Calculated properties

orthorhombic MnFe [Cmmm], +1.2% biaxial strain parallel to (010) | HSE12s | theoretical energy gap 0.00 eV
famatinite Cu3SbS4 [I-42m], +0.8% uniaxial strain along [110] | DFT-PBEsol | theoretical energy gap 0.00 eV [lab value: unstrained Cu3SbS4 (famatinite, I-42m): band gap = 0.74 eV (298 K)]
orthorhombic Ag3SH2 [Immm], fixed Ag3SF2 cell | DFT-r2SCAN | theoretical energy gap 0.00 eV
monoclinic Sc6ZrTiO2 [Cm] | DFT-PBEsol | theoretical energy gap 0.00 eV
PbZrO3 [Pbam], +2% biaxial strain in the (001) plane | DFT-r2SCAN | theoretical energy gap 3.20 eV
orthorhombic Hf3Ta4TiSi4 [Amm2], +2% biaxial strain parallel to (001) | DFT-HSE06 | theoretical energy gap 0.00 eV
rhombohedral SiBiTe3 [R-3] | B1WC | theoretical energy gap 1.44 eV [lab value: band gap = 0.25 eV (infrared absorption edge)]
rhombohedral Ca3SeO6 [R-3] | DFT-HSE06 | theoretical energy gap 5.07 eV
Zn3STe2 [P1] | DFT-HSE06 | theoretical energy gap 1.27 eV
monoclinic NiVO4 [C2/m], [010] axis strained by +3%, remaining dimensions unchanged | DFT-HSE06 (remark: doubtful) | theoretical energy gap 0.95 eV
Ti2InSi [P4/mmm] | AM05 | theoretical energy gap 0.00 eV
monoclinic CrIr2 [C2/m] | DFT-PBEsol | theoretical energy gap 0.00 eV